Computed values

crystal  space group  system  method  remark  result  measured
K<sub>2</sub>PbTa<sub>2</sub>O<sub>7</sub>  I4/mmm  -  SevenNet-0 (machine-learned potential)  without LO-TO splitting  top optical phonon 776 cm-1  -
NpI<sub>3</sub>  P6<sub>3</sub>/m  -  PET-OMat-S+D3(BJ) (machine-learned potential)  not the ground state  shear modulus (Hill average) 13.83 GPa; Young's modulus (Hill average) 35.59 GPa; elastic constant C11 38.93 GPa; elastic constant C12 14.62 GPa; elastic constant C13 27.33 GPa; elastic constant C33 42.54 GPa  -
SnF<sub>4</sub>  C2/c  -  r2SCAN+D3(BJ)  doubtful  hole mass (harmonic mean over directions) 1.686 m_e  -
Ca2Si3O8  C2/m  -1% biaxial strain in the (001) plane  r2SCAN  -  median energy of the optical transitions 13.29 eV; energy relative to the unstrained cell 1.867 meV/atom; mean in-plane stress, positive in tension -2.590 GPa  -
Ta<sub>4</sub>Mo<sub>2</sub>C<sub>3</sub>  P3m1  -  r2SCAN  -  elastic constant C44 133.2 GPa; Poisson's ratio (Hill average) 0.265; longitudinal speed of sound in a polycrystal 6.025 km/s; transverse speed of sound in a polycrystal 3.408 km/s; elastic Debye temperature 475.8 K  -
Cd2SnO4  C2/m  -  r2SCAN  -  mean electron mass 0.19 m_e  Cd2SnO4 (alloy, Fd-3m): electron mass = 0.35 m_e (film, Drude fit of reflectance and transmittance)
Li<sub>2</sub>Ba<sub>2</sub>AsBi  P-6m2  -  r2SCAN  -  hole mass (harmonic mean over directions) 0.271 m_e  -
Mg<sub>2</sub>LaSi<sub>2</sub>  P4/mmm  -  MS2  -  density of states within about 0.2 eV of the Fermi level 0.320 states/eV per atom  -
CoPtNi<sub>3</sub>Al<sub>5</sub>  I4mm  -1.5% (001) biaxial strain  r2SCAN  -  density of states within about 0.4 eV of the Fermi level 0.465 states/eV per atom; energy relative to the unstrained cell 2.804 meV/atom; mean in-plane stress, positive in tension -2.337 GPa  -
Ga<sub>2</sub>Si<sub>2</sub>Se<sub>7</sub>  C2/m  -  r2SCAN  -  elastic Debye temperature 239.7 K  -
Zr<sub>3</sub>CrAl<sub>3</sub>Si<sub>2</sub>  P-62m  -  PBEsol+DMFT  -  largest lasting moment of a d shell in the paramagnet 1.802 μB; largest instantaneous moment of a d shell 2.647 μB; mass enhancement of the quasiparticles 2.425  -
PtNi<sub>6</sub>Au  P4/mmm  -2.25% (001) biaxial strain  r2SCAN  -  density of states within about 0.2 eV of the Fermi level 1.273 states/eV per atom; spin polarisation near the Fermi level -75.75 %; largest spin moment on one atom 0.783 μB  -
anatase TiO<sub>2</sub>  I4<sub>1</sub>/amd  applied [001]–[100] shear of +3.38%  HSE06  -  mean electron mass 0.61 m_e  unstrained TiO2 (anatase, I41/amd): electron mass = 1 m_e (approximate)
Pb<sub>2</sub>CdNSb  P4/mmm  -  vdW-DF-C09  -  calculated band gap 0.00 eV  -
Ta<sub>3</sub>Hf<sub>4</sub>  I4/mmm  -  MVS  -  density of states within about 0.2 eV of the Fermi level 1.448 states/eV per atom  -
GaAlSe3  Cmc21  -1.2% biaxial strain in the (010) plane  r2SCAN+D3(BJ)  -  longest distance from Al to its first shell of neighbours 2.610 Å; strain normal to the (010) plane 0.726 %  -